Computed values

Task: estimate the HSEsol result for In2Ga5N7 (R3m).
Answer: mean atomic volume 12 A^3/atom

Q: What does GGA-PBEsol give for Ruddlesden-Popper MnO$_4$Sr$_2$ (remark: not the ground state)?
A: The mean atomic volume is 13 A^3/atom.
Experiment gives MnO4Sr2 (I4/mmm) a volume of 12.80 Å³/atom (diffraction).

Q: What does MACE-MPA-0+D3(BJ) (machine-learned potential) give for GaInSeTe (P3m1, #156)?
A: The mean atomic volume is 30 A^3/atom.

Task: estimate the r2SCAN+D3(BJ)-ATM result for CdGa4Bi4Te (R3m).
Answer: mean atomic volume 32 A^3/atom

Q: What does DFT-LDA give for Hg$_3$SSe$_2$ (P3m1, #156)?
A: The mean atomic volume is 27 A^3/atom.

Task: estimate the PET-OMat-S+D3(BJ) (machine-learned potential) result for In$_2$O$_6$SnZn (R-3, #148).
Answer: mean atomic volume 13 A^3/atom

Q: What does MACE-MPA-0 (machine-learned potential) give for MgS$_2$Se$_2$Zn$_3$ (R3m, #160) (uniaxial strain ∥ [0001]: +0.5%)?
A: The mean atomic volume is 23 A^3/atom.

Q: What does GGA-PBEsol give for AgLaYZn (F-43m, #216)?
A: The mean atomic volume is 24 A^3/atom.

Task: estimate the rVV10 result for HfS$_6$SnZr (R3, #146) (1 GPa).
Answer: mean atomic volume 23 A^3/atom

Q: What does DFT-LDA give for monoclinic As4 S1 Se1 Te4 (P2/m, No. 10)?
A: The mean atomic volume is 25 A^3/atom.

Q: What does r²SCAN give for Bi$_2$S$_2$Se (Immm, #71)?
A: The mean atomic volume is 30 A^3/atom.

Task: estimate the r2SCAN+rVV10 result for PdSiTi (P-6m2, #187).
Answer: mean atomic volume 15 A^3/atom

Task: estimate the SevenNet-0 (machine-learned potential) result for CdHgMg$_2$Se$_4$ (I-4, #82).
Answer: mean atomic volume 29 A^3/atom

Task: estimate the HSE result for Nb (Fd-3m, #227).
Answer: mean atomic volume 19 A^3/atom
When Nb (Im-3m) is measured, the volume is 18.56 Å³/atom (diffraction).

Task: estimate the MACE-MPA-0 (machine-learned potential) result for HfGe2 (Cmcm) (-1.5% biaxial strain in the (010) plane).
Answer: mean atomic volume 18 A^3/atom
In the lab, unstrained HfGe2 (Cmcm) shows a volume of 18.03 Å³/atom (diffraction).

Task: estimate the BLYP result for ordered Sr$_{0.5}$Ca$_{0.5}$Te (P4/mmm, #123).
Answer: mean atomic volume 37 A^3/atom

Q: What does rVV10 give for Br$_3$I (P-1, #2)?
A: The mean atomic volume is 35 A^3/atom.

Task: estimate the PET-MAD-S 1.6+D3(BJ) (machine-learned potential) result for Sb2BiPTe2Se4 (Cm).
Answer: mean atomic volume 29 A^3/atom

Q: What does PET-OMAD-S+D3(BJ) (machine-learned potential) give for S$_2$Se$_4$Sn$_3$ (P-3m1, #164) ((0001) biaxial strain, ε = +1.5%) (remark: doubtful: it relaxed to a cell whose proportions differ from the given one's by over 8%)?
A: The mean atomic volume is 23 A^3/atom.

Task: estimate the PET-OMat-S+D3(BJ) (machine-learned potential) result for Ag$_3$Na$_3$Sb$_2$ (R-3m, #166).
Answer: mean atomic volume 24 A^3/atom

Q: What does Stillinger-Weber (force field) give for CdSe$_3$TeZn$_3$ (Pmm2, #25) (uniaxial strain ∥ [010]: +1.2%)?
A: The mean atomic volume is 26 A^3/atom.

Task: estimate the r²SCAN result for SZn (P3m1, #156) ((10-10) biaxial strain, ε = +2%).
Answer: mean atomic volume 20 A^3/atom
In experiments on unstrained SZn (8-layer polytype, P63mc), the volume is 19.71 Å³/atom (diffraction).

Q: What does HSE give for CuPt$_3$ (I4/mmm, #139)?
A: The mean atomic volume is 14 A^3/atom.

Q: What does PET-OMat-S (machine-learned potential) give for YScPd2 (Fm-3m)?
A: The mean atomic volume is 20 A^3/atom.

Task: estimate the GGA-PBEsol result for CoRh3As4 (Pm).
Answer: mean atomic volume 15 A^3/atom

Q: What does WC give for AgBTe2 (Cc) (at 4 GPa)?
A: The mean atomic volume is 22 A^3/atom.

Q: What does r2SCAN+D4 give for BaO$_4$Sb$_2$ (R-3m, #166)?
A: The mean atomic volume is 19 A^3/atom.

Task: estimate the BEEF-vdW result for Rh$_3$SbZn$_2$ (P-3m1, #164) (uniaxial strain ∥ [11-20]: +3%).
Answer: mean atomic volume 15 A^3/atom

Q: What does HSE06+D3(BJ) give for beta-BrNZr?
A: The mean atomic volume is 18 A^3/atom.
As measured, BrNZr (Pmmn) has a volume of 21.37 Å³/atom (diffraction).

Task: estimate the HSE result for MnMoTa$_8$ (P-1, #2).
Answer: mean atomic volume 17 A^3/atom

Q: What does DFT-LDA give for HfZr2N3 (P-6m2)?
A: The mean atomic volume is 11 A^3/atom.

Task: estimate the GGA-PBEsol result for Al$_2$FeRh$_3$ (P4/mmm, #123) (uniaxial strain ∥ [100]: +1.5%).
Answer: mean atomic volume 13 A^3/atom